Calculated properties

Within r2SCAN+U, MnAl2O4 spinel is found to have a bulk elastic modulus of 199 GPa. When it is measured, the bulk modulus is 200 GPa (single crystal, Brillouin scattering).
Within r2SCAN+rVV10, Ba6AsP2 (space group C2/m) is found to have a bulk elastic modulus of 14 GPa.
Within r2SCAN, Ca1 Sn2 Y1 (space group #26) is found to have a bulk elastic modulus of 55 GPa.
Ag4 Eu1 In8 (space group #139) was studied in r2SCAN, where its bulk elastic modulus equals 60 GPa.
Within r2SCAN, ordered Hf0.75Zr0.25C (space group #221) is found to have a bulk elastic modulus of 242 GPa.
Within r2SCAN+rVV10, C6H10N8O12Sr (space group C2/c) is found to have a bulk elastic modulus of 30 GPa.
Within r2SCAN+rVV10, Ag3 S4 V1 (space group #215) is found to have a bulk elastic modulus of 27 GPa.
F6 Rh1 Sr1 (space group #148) was studied in r2SCAN, where its bulk elastic modulus equals 52 GPa.
CrF3 (space group R-3c) was studied in r2SCAN+U, where its bulk elastic modulus equals 44 GPa. In experiments on it, the bulk modulus is 29.2 GPa.
In1 Ir2 O6 (space group #11) was studied in r2SCAN, where its bulk elastic modulus equals 196 GPa.
TiGa2Al (space group I-4m2) was studied in r2SCAN, where its bulk elastic modulus equals 115 GPa.
Within r2SCAN, P1 Pd1 Sr1 (space group #194) is found to have a bulk elastic modulus of 81 GPa.
Within r2SCAN+rVV10, C18H38N4O7 (space group C2) is found to have a bulk elastic modulus of 13 GPa.
EuBi2S4 (space group Pnma) was studied in r2SCAN, where its bulk elastic modulus equals 58 GPa.
Within r2SCAN+rVV10, Al1 In1 Se6 Zn3 (space group #146) is found to have a bulk elastic modulus of 47 GPa.
rocksalt AlN was studied in r2SCAN, where its bulk elastic modulus equals 276 GPa. When it is measured, the bulk modulus is 304 GPa (shock compression equation of state).